PBE gives scheelite-type SrMoO4 (I41/a) (+3% uniaxial strain along [001]) a mean transverse strain of -0.726 %.
In experiments on Bi2Te3 (R-3m), the smallest direct gap is 0.18 eV. GW (G₀W₀@PBE) predicts that bismuth telluride (Bi₂Te₃) (R3̄m, #166) has a theoretical smallest direct gap of 0.457 eV.
RPBE gives Au₄InSb (F4̄3m, #216) (at 4 gigapascals) a volume of 21.0 Å³/atom.
In the lab, Ge (Fd-3m) shows a shear modulus of 52 GPa (300 K), a Young's modulus of 141 GPa (orientation average), a C11 of 126 GPa (diamond structure, 298 K), a C12 of 48.3 GPa (diamond, 300 K), a C44 of 67.2 GPa (single crystal) and a Poisson's ratio of 0.279. GFN1-xTB (tight binding) predicts that germanium-I has a shear modulus (Hill average) of 33.36 GPa, a Young's modulus (Hill average) of 86.26 GPa, an elastic constant C11 of 104.5 GPa, an elastic constant C12 of 51.88 GPa, an elastic constant C44 of 39.07 GPa and a Poisson's ratio (Hill average) of 0.293.
PBE+D3(BJ) gives MoReS4 (P-3m1) (at 4 GPa) a volume of 16.0 Å³/atom.
PBE gives MnBi₂P₂I₂ (R3̄m, #166) (remark: doubtful) a density of states within about 0.2 eV of the Fermi level of 0.113 states/eV per atom and a spin polarisation near the Fermi level of -9.69 %.
r2SCAN gives cubic KBH4 (F-43m) (+2% uniaxial strain along [110]) (remark: doubtful) a mean electron effective mass of 0.65 m_e.
PBE predicts that Zn₃S₂Se (C222, #21) (+2.4% strain applied along the [010] axis) has a theoretical band gap of 0.94 eV.
optB86b-vdW gives TiReTe4 (P-6m2) (at 3 GPa) (remark: doubtful) a density of states at the Fermi level of 0.766 states/eV per atom.
In the lab, SrRuO3 (perovskite, Pnma) shows an ordered moment of 1.4 μB (for Ru, neutron diffraction). LAK gives SRO (SrRuO₃) (I4/mcm, #140) a density of states within about 0.4 eV of the Fermi level of 0.286 states/eV per atom, a spin polarisation near the Fermi level of -86.03 % and a largest spin moment on one atom of 1.401 μB.
PBE gives Ag₂CdTl (Pmm2, #25) (-2% strain applied along the [100] axis) a longest distance from Cd to its first shell of neighbours of 3.331 Å and a mean transverse strain of 0.556 %.
PBEsol gives Mg₇SSe₆ (Imm2, #44) a mean electron effective mass of 0.19 m_e.
PBE gives YbZnS2 (R-3m) (at 8 GPa) a lattice constant a of 3.723 Å, a lattice constant c of 17.74 Å, a density of 7.076 g/cm³, a mean distance to the nearest neighbour of 2.569 Å, a shortest distance from Zn to its first shell of neighbours of 2.527 Å and a longest distance from Zn to its first shell of neighbours of 2.527 Å.
PBE predicts that Sn2GeSeTe2 (P-3m1) (+1.6% biaxial strain in the (0001) plane, other dimensions held) has a mean in-plane stress, positive in tension of 1.411 GPa.
r2SCAN+D3(BJ) predicts that AgCuCl₂ (P4/mmm, #123) has a volume of 18.8 Å³/atom.
GFN1-xTB (tight binding) predicts that Mo4Se5S3 (Cm) (-1% uniaxial strain along [010]) (remark: doubtful) has a mean electron effective mass of 0.94 m_e.
PET-OMat-S (machine-learned potential) predicts that rutile titanium dioxide ((001) plane strained biaxially by -1%) has a lowest optical phonon at the zone centre (negative if imaginary) of -113.2 cm⁻¹.
MACE-MPA-0 (machine-learned potential) gives ordered W₀.₅Mo₀.₅Rh₃ (P6̄m2, #187) a shear modulus (Hill average) of 149.8 GPa, a Young's modulus (Hill average) of 387.8 GPa, an elastic constant C11 of 551.4 GPa, an elastic constant C12 of 209.8 GPa, an elastic constant C13 of 197.2 GPa and an elastic constant C33 of 523.2 GPa.
r2SCAN gives CsAuSe (Cmcm, #63) a theoretical band gap of 2.07 eV.
SevenNet-l3i5 (machine-learned potential) gives chalcopyrite lithium indium telluride ((001) plane strained biaxially by +1.5%) an energy relative to the unstrained cell of 1.313 meV/atom and a mean in-plane stress, positive in tension of 0.405 GPa.
PBE predicts that RePdAs (P6̄2m, #189) has a density of 13.52 g/cm³, a mean distance to the nearest neighbour of 2.648 Å, a lattice constant a of 7.417 Å, a lattice constant c of 2.844 Å and a mean distance from the Re site to its 13 nearest neighbours of 2.824 Å.
PBEsol predicts that Li₂CrO₂ (P3̄m1, #164) has a density of 3.652 g/cm³, a mean distance to the nearest neighbour of 1.985 Å, a lattice constant a of 3.153 Å, a lattice constant c of 5.170 Å and a mean distance from the Cr site to its 6 nearest neighbours of 2.202 Å.
HSE06@PBE gives barium hydride (BaH₂) (Pnma, #62) (uniaxial [100] strain of +2.4%, laterally clamped) a theoretical band gap of 3.78 eV.
r2SCAN predicts that Mg2Zn3O5 (Cm) (-2.4% biaxial strain in the (001) plane) (remark: doubtful) has a hole mass (harmonic mean over directions) of 0.850 m_e.
As measured, unstrained WS2 (P63/mmc) has a band gap of 1.38 eV. LDA gives tungsten disulfide (WS₂) (P6₃/mmc, #194) (+0.75% strain applied along the [11̄00] axis) a theoretical band gap of 0.80 eV.
r2SCAN gives InZnSiN3 (Cc) (+1.2% biaxial strain in the (001) plane) a lattice constant a of 9.866 Å, a lattice constant b of 5.708 Å, a lattice constant c of 5.130 Å, a density of 5.755 g/cm³, a mean distance to the nearest neighbour of 1.857 Å and a shortest distance from In to its first shell of neighbours of 2.131 Å.
SevenNet-l3i5+D3(BJ) (machine-learned potential) predicts that AlAsO4 (P3121) (+1.5% biaxial strain in the (0001) plane) has an energy relative to the unstrained cell of 1.216 meV/atom and a mean in-plane stress, positive in tension of 0.920 GPa.
PBE gives Ti₂Si₃C₅ (R3m, #160) (with the lattice vectors of Zr₂Si₃C₅) (remark: doubtful) a static dielectric constant of 20.3.
PBEsol predicts that hexagonal indium nitride ([0001], [11̄00] shear strain component = +3.6%) has a mean distance to the nearest neighbour of 2.154 Å, a shortest distance from In to its first shell of neighbours of 2.154 Å and a longest distance from In to its first shell of neighbours of 2.166 Å.
r2SCAN gives palladium disulfide (PdS₂) (I4₁/amd, #141) a density of states within about 0.2 eV of the Fermi level of 0.613 states/eV per atom.
PET-MAD-S 1.6 (machine-learned potential) predicts that BVCSi (R3m, #160) (remark: doubtful: it includes the strain energy of another functional's geometry) has a formation energy of 0.07 eV/atom.
LDA predicts that copper(II) selenide (CuSe) (Fm3̄m, #225) has a density of states within about 0.2 eV of the Fermi level of 0.498 states/eV per atom and a mean Fermi velocity of 8.538 10⁵ m/s.